monoclinic PbSnLi2Br6 (Pm) by optB88-vdW => mean atomic volume 31.7 Å³/atom
cubic Pd (Fm-3m), [110] axis strained uniaxially by +2.4% by DFT (PBEsol) => mean atomic volume 14.6 Å³/atom; vs expt.: unstrained Pd (Fm-3m): volume 14.75 Å³/atom (diffraction)